Computed values

Crystal & Symmetry & System & Theory & Remark & net magnetic moment μ [μB/atom] & lab value \\
\hline
CaSb2VO6 & R3 & - & r2SCAN & - & 0.10 & - \\
cubic WNi₇ & Fm3̄m & uniaxial ε_[111] = +2.4%, ε⊥ = 0 & HSE06 & doubtful & 0.15 & - \\
tetragonal U₂BiN₂ & I4/mmm & +1.6% (001) biaxial strain & WC & - & 0.60 & - \\
tetragonal NpRh₂Ge₂ & I4/mmm & - & HISS & - & 0.84 & - \\
tetragonal Mn₂FeAl₃ & P4/mmm & +2% biaxial (001) strain at constant perpendicular cell length & PBEsol & - & 0.00 & - \\
VCd & P21/m & - & r2SCAN & - & 0.25 & - \\
trigonal LiMnIrO₆ & P312 & - & v2-sregTM & doubtful & 0.11 & - \\
tetragonal NbCo₄Al₃ & I4/mmm & -1% (001) biaxial strain & PBEsol & - & 0.25 & - \\
WV3C2N2 & P-6m2 & - & LDA & - & 0.00 & - \\
tetragonal BaLuFe₄O₇ & I4̄ & - & PBEsol & - & 1.31 & - \\
cubic Ni₇Cd & Fm3̄m & - & r2SCAN & - & 0.53 & - \\
tetragonal Ti₂Fe₂Ir₂SnAl & P4̄m2 & uniaxial strain ∥ [110]: -3% & WC & - & 0.12 & - \\
Ag2CoGeSe4 & Pmn21 & spins parallel & HISS & - & 0.38 & - \\
cubic Fe₃Sn & Pm3̄n & - & PBEsol & - & 1.79 & Fe3Sn (P63/mmc): saturation moment per atom = 1.7 μB (single crystal, 2 K, SQUID magnetometry) \\
MnFe5Pd2 & I4/mmm & - & WC & - & 2.12 & - \\
orthorhombic Sc₂MnCuGa₄ & Amm2 & - & LDA & - & 0.28 & - \\
Co2Cu2Ni & P-1 & P-1 order with 61% unlike pairs & optPBE-vdW & - & 0.73 & - \\
tetragonal CrSn₂O₆ & P4₂/mnm & - & v2-sregTM & - & 0.22 & - \\
SmYCo & Immm & - & PBEsol & doubtful & 1.99 & - \\
tetragonal CsCo₂Se₂ & I4/mmm & - & r2SCAN & - & 0.99 & - \\
trigonal Fe₆PtNi₂ & P3̄m1 & - & r2SCAN & - & 2.11 & - \\
orthorhombic Ta₅Fe & Cmmm & ferromagnetic (001) sheets with alternating magnetization & PBEsol & - & 0.00 & - \\
Co4PtPd4 & I4/mmm & - & PBEsol & - & 0.97 & - \\
MnCo4In3 & R-3m & +0.5% biaxial strain in the (0001) plane & PBEsol & - & 0.68 & - \\
tetragonal UCoP₂ & P4/nmm & uniaxial strain ∥ [001]: +3% & MGGAC & doubtful & 0.17 & - \\
Co2Ni3 & C2/m & - & PBEsol & - & 1.04 & - \\
La2Ni17 & R-3m & - & PBEsol & - & 0.35 & - \\
MnSbS2Br & C2/m & -3% biaxial strain in the (001) plane & LDA & - & 1.00 & - \\
rhombohedral Sn₂Mn₃S₃Se₂ & R3m & - & TASK & - & 1.43 & - \\
monoclinic Ca₂IrAlO₆ & C2/m & - & vdW-DF2 & - & 0.09 & - \\
rhombohedral FeZnPb₂O₆ & R3 & at the lattice parameters of FeZnSn₂O₆ & r2SCAN & - & 0.40 & - \\
tetragonal Cr₄Al₃ & I4/mmm & - & LDA & doubtful & 0.14 & - \\